Simulation summary

## LiCu3Se3 [I4/mmm]
r²SCAN+rVV10 results
volume: 19 Å³/atom

## AlSbO4 [I41md]
DFT-PBE results
density ρ: 5.55 g/cm3
E_compound − E_competing phases: -98 meV/atom
energy of cohesion: 5.13 eV atom⁻¹

## BiCaO2Cl [I4mm]
r²SCAN+rVV10 results
volume: 18 Å³/atom

## LiMgAlF6 [R3]
DFT-HSE06 results
computed energy band gap: 10.3 eV

## AlO3H3 [P1]
r²SCAN+rVV10 results
magnetization M: 0.0 μB per atom

## ScLiO2 [I41/amd]
r²SCANh results
magnetization M: 0.0 μB per atom

## NaLaMg7As6 [P312]
DFT-r2SCAN results
formation energy from the elements: -0.9 eV atom⁻¹

## Na2Nb4O11 [R-3c]
DFT-HSE06 results
computed lowest direct bandgap: 4.41 eV
density ρ: 4.87 g/cm3
E_compound − E_competing phases: 11 meV/atom
measured: Na2Nb4O11 (C2/c): band gap 3.6 eV (powder), density 4.82 g/cm³ (X-ray density)

## Hf2NaNF6 [C2/m]
DFT-HSE06 results
computed energy band gap: 5.5 eV

## CaFe3O5 [C2/m]
DFT-r2SCAN results
volume: 11 Å³/atom
measured: CaFe3O5 (Cmcm): volume 10.62 Å³/atom (diffraction)

## K3OBr [Pm-3m]
r²SCAN+rVV10 results
computed energy band gap: 1.3 eV

## Hf2KSe6 [Immm]
r²SCAN+rVV10 results
volume: 24 Å³/atom

## SnNi4Mn2Mg [P4/mmm]
DFT-r2SCAN results
magnetization M: 1.2 μB per atom

## Sr12O26 [P-1]
G0W0 with the Bethe-Salpeter equation (from r²SCAN) results
computed G0W0+BSE optical gap: 0.65 eV
lowest direct excitonic transition energy from G₀W₀ and the Bethe–Salpeter equation: 0.65 eV
S1 exciton binding energy on the G₀W₀ band structure: 2.67 eV

## RuCrBa2O6 [P63mc], transition: Curie
r²SCAN+U fit to orders, mean field results
MFA Curie temperature from a fit to different magnetic orderings: 986 K

## MnBeRb2F6 [Fm-3m]
DFT-HSE06 results
computed energy band gap: 6.7 eV

## Na5AgAs2 [Pmmn]
DFT-r2SCAN results
density ρ: 3.35 g/cm3
E_compound − E_competing phases: 44 meV/atom
energy of cohesion: 2.22 eV atom⁻¹

## V2CrGaO6 [R3], pH: 7
a Pourbaix diagram (r²SCAN+U, with tabulated energies of ions and oxides) results
ΔG_pbx (pH 7, 1.23 V): 0.46 eV atom⁻¹
dissolved plus gaseous atom fraction on an O- and H-free basis (pH = 7, E = 1.23 V): 75 %
volume of oxygen-bearing solid decomposition products relative to the original volume at 1.23 V and pH 7: 0.3

## Li4Mn2P2S [P4/nmm]
DFT-r2SCAN results
maximum local magnetic moment: 3.82 μB
net magnetization: 0.00 T
min(E_non-FM) − EFM: -550 meV per magnetic atom

## CePO4 [I41/a]
DFT-r2SCAN results
density ρ: 5.38 g/cm3
E_compound − E_competing phases: 55 meV/atom
energy of cohesion: 6.31 eV atom⁻¹
measured: CePO4 (P21/c): density 5.22 g/cm³ (298 K)

## WCl3 [R-3c]
r²SCAN+U results
magnetization M: 0.0 μB per atom

## TlAuCl2 [I4/mcm]
DFT-r2SCAN results
formation energy from the elements: -0.8 eV atom⁻¹

## Cu3KO4 [P4/mmm]
r²SCAN+rVV10 results
volume: 14 Å³/atom

## Tl3Na2Te3 [I-42m]
DFT-r2SCAN results
magnetization M: 0.0 μB per atom